Simulation summary

- Sn3Ni2Ca12 (space group I4/mmm, no. 139): DFT-r2SCAN mass density 3.08 g/cm^3, formation energy with respect to competing phases 58 meV per atom, cohesive energy per atom 2.97 eV per atom, density of states at the Fermi level 0.29 per eV per atom
- Ni2TiSc4Si (space group I4/mcm, no. 140): DFT-PBE total magnetic moment per atom 0.00 Bohr magnetons per atom
- Ag5CsTe3 (space group P42/mnm, no. 136): r2SCAN+rVV10 average volume per atom 27.0 Å³ per atom [measured: volume 27.51 Å³/atom (diffraction)]
- Co4MnLu (space group P6/mmm, no. 191), double counting: fixed, kelvin: 600: PBEsol+DMFT at 600 K with a fixed double counting DMFT magnetic-ion character of the band-edge states (lesser of the two edge values, 0 if there is no gap or a broad band defines it) 0.0 %
- Pb3Ta4O13 (space group R3m), element: Pb: PBEsol, harmonic PBEsol frequency of the lowest zone-center optical mode (imaginary given as negative) 33 1/cm, highest Γ-point phonon frequency without LO-TO splitting (PBEsol) 876 1/cm, minimum phonon wavenumber over wave vectors that double the unit cell (DFT-PBEsol, negative when imaginary) 33 1/cm, PBEsol frequency of the most unstable phonon mode (negative, or 0 if no mode is unstable) 0 1/cm, PBEsol highest phonon frequency ω_max 884 1/cm, average phonon frequency (PBEsol) 315 1/cm
- CdBiO2I (space group P21/m, no. 11): r2SCAN+rVV10 formation enthalpy -1.19 eV per atom
- Na2RbBO3 (space group Pmmn, no. 59): DFT-r2SCAN formation enthalpy -2.08 eV per atom
- KAgO (space group I4/mmm): DFT-HSE06 calculated electronic band gap 2.94 eV
- Ca5Ir2N6 (space group I4/mmm): DFT-PBE formation enthalpy -0.59 eV per atom
- KAuI4 (potassium tetraiodoaurate) (space group I4/mcm, no. 140): DFT-HSE06 calculated electronic band gap 1.13 eV
- Pd2Rh2Ti (space group Cmmm, no. 65): DFT-r2SCAN shear modulus of elasticity 103 GPa, modulus of elasticity in tension 267 GPa
- corundum-type V2O3 (space group R-3c): DFT-r2SCAN formation enthalpy -2.65 eV per atom [measured: formation enthalpy -1218.8 kJ/mol (hexagonal, 298 K)]
- CuHgO2 (space group P21/c): DFT-r2SCAN current spin polarization P (maximized over direction) 0.0 %, maximal altermagnetic spin-splitting energy 0.00 eV, avg. altermagnetic splitting ΔE_avg 0.000 eV, altermagnetic (AM) stabilisation energy ΔE = min(E_non-AM) − min(E_AM) -5.3 meV per magnetic atom
- L12 trinickel aluminide: DFT-r2SCAN mass density 7.69 g/cm^3, formation energy with respect to competing phases -39 meV per atom, cohesive energy per atom 4.81 eV per atom, density of states at the Fermi level 0.51 per eV per atom [measured: density 7.5 g/cm³, cohesive energy 4.62 eV per atom (L1_2)]
- W7Fe3N12 (space group C2/m, no. 12): DFT-PBEsol (remark: the magnetic order is undecided) total magnetic moment per atom 0.44 Bohr magnetons per atom
- Ba3Sb (space group I4/mmm): DFT-r2SCAN maximum atomic magnetic moment μ_max 0.07 Bohr magnetons, magnetisation μ_0M 0.02 T, modulus of the electron spin polarization P(E_F) 18 %, FM stabilisation energy against the most favourable competing order 24 meV per magnetic atom
- Be3Mo (space group R-3m, no. 166): DFT-r2SCAN mass density 5.31 g/cm^3, formation energy with respect to competing phases 11 meV per atom, cohesive energy per atom 4.51 eV per atom, density of states at the Fermi level 0.19 per eV per atom
- zinc-blende ZnSe (space group F-43m, no. 216): the Wannier-Mott model (on r2SCAN's masses and permittivity) calculated binding energy of the exciton associated with the optical gap 0.03 eV
- GaFe3As (space group P-6m2, no. 187): DFT-PBE maximum atomic magnetic moment μ_max 2.30 Bohr magnetons, magnetisation μ_0M 1.05 T, modulus of the electron spin polarization P(E_F) 33 %, FM stabilisation energy against the most favourable competing order 67 meV per magnetic atom
- GaInF6 (space group R-3, no. 148): r2SCAN+U mass density 4.77 g/cm^3
- GaZnRh4Li2 (space group R-3m, no. 166): DFT-r2SCAN total magnetic moment per atom 0.00 Bohr magnetons per atom
- Cs2ZrTe3 (space group Cmcm): DFT-PBE calculated smallest valence-to-conduction band separation at the same k-point 0.78 eV
- LiCH3 (space group I-43m, no. 217): DFT-r2SCAN average volume per atom 8.8 Å³ per atom
- Os2RaO6 (space group P41212, no. 92): DFT-r2SCAN total magnetic moment per atom 0.00 Bohr magnetons per atom
- Au2O3 (space group Fdd2): r2SCAN+rVV10 mass density 11.32 g/cm^3, formation energy with respect to competing phases -63 meV per atom, cohesive energy per atom 3.41 eV per atom [measured: density 10.61 g/cm³]
- Cr4Ti3As7 (space group R-3m, no. 166): DFT-r2SCAN (remark: the magnetic order is undecided) maximum atomic magnetic moment μ_max 3.09 Bohr magnetons, magnetisation μ_0M 0.00 T, modulus of the electron spin polarization P(E_F) 0.0 %, FM stabilisation energy against the most favourable competing order -1 meV per magnetic atom
- VSiP (space group C2/m, no. 12): DFT-r2SCAN formation enthalpy -0.38 eV per atom
- MgMnO2 (space group R-3m): DFT-PBE mass density 4.48 g/cm^3, formation energy with respect to competing phases 99 meV per atom, cohesive energy per atom 4.86 eV per atom
- UO2(OH)2·H2O (space group Ama2): r2SCAN+rVV10 total magnetic moment per atom 0.00 Bohr magnetons per atom
- Rh7Sm2 (space group R-3m, no. 166): DFT-PBE average volume per atom 17.6 Å³ per atom
- PtTm3 (space group Pnma, no. 62): DFT-r2SCAN mass density 11.21 g/cm^3, density of states at the Fermi level 0.95 per eV per atom
- K3LiCr2O8 (space group P-3m1): DFT-r2SCAN average volume per atom 14.7 Å³ per atom